Simulation summary

PET-OMat-S (machine-learned potential) gives Co4ZrTaSi4 (space group Cmmm) an atomic volume of 13 A^3/atom.

r2SCAN meta-GGA gives MgZr2In (space group No. 65) an atomic volume of 22 A^3/atom.

rVV10 predicts that TiPt2S3Se3 (space group No. 156) has an atomic volume of 21 A^3/atom.

DFT (PBEsol) gives Ru2PtNi (space group Cmmm) an atomic volume of 13 A^3/atom.

PET-OMat-S (machine-learned potential) predicts that HgSc2Se2Te2 (space group No. 5) has an atomic volume of 34 A^3/atom.

rVV10 predicts that ordered GeS0.5Te1.5 (space group No. 8) has an atomic volume of 33 A^3/atom.

DFT-LDA predicts that SrNiSeO6 (space group No. 149) (under 6 GPa) has an atomic volume of 11 A^3/atom.

rVV10 gives BiSb3S6 (space group No. 8) an atomic volume of 26 A^3/atom.

rVV10 predicts that TeSe2 (space group No. 12) has an atomic volume of 29 A^3/atom.

r2SCAN meta-GGA gives CuInSiS4 (space group No. 82) (biaxial ε_∥ = -1%, (001) plane) an atomic volume of 22 A^3/atom.

r2SCAN meta-GGA predicts that ZrIn2Ga (space group No. 139) has an atomic volume of 21 A^3/atom.

HSE06 hybrid DFT predicts that B7P2As3Sb2 (space group No. 160) has an atomic volume of 14 A^3/atom.

HISS predicts that Ba2Ca2Au4As3P (space group No. 8) (under 3 GPa) has an atomic volume of 23 A^3/atom.

DFT (PBEsol) gives CdHgZn2Se4 (space group No. 111) an atomic volume of 25 A^3/atom.

SevenNet-l3i5 (machine-learned potential) predicts that SrCa2Sb2 (space group No. 164) has an atomic volume of 37 A^3/atom.

MACE-MPA-0+D3(BJ) (machine-learned potential) gives TiNBr (space group No. 166) an atomic volume of 17 A^3/atom. In the lab, TiNBr (Pmmn) shows a volume of 18.26 Å³/atom (diffraction).

HSE06 hybrid DFT gives CsVN2 (space group No. 227) an atomic volume of 18 A^3/atom.

r2SCAN meta-GGA predicts that AgCd2AlTe4 (space group No. 121) has an atomic volume of 33 A^3/atom.

DFT-LDA gives CaInGeH (space group P3m1) an atomic volume of 19 A^3/atom.

r2SCAN meta-GGA predicts that CaTiNi2 (space group P4/mmm) has an atomic volume of 16 A^3/atom.

DFT (PBEsol) predicts that Ru3Al2Si (space group No. 123) has an atomic volume of 13 A^3/atom.

BEEF-vdW gives La3GeSe2 (space group No. 12) an atomic volume of 30 A^3/atom.

DFT-LDA predicts that Ca2Pd3Ge (space group No. 166) has an atomic volume of 18 A^3/atom.

HSE06 hybrid DFT gives CoNi2Ga (space group No. 123) (remark: doubtful) an atomic volume of 12 A^3/atom.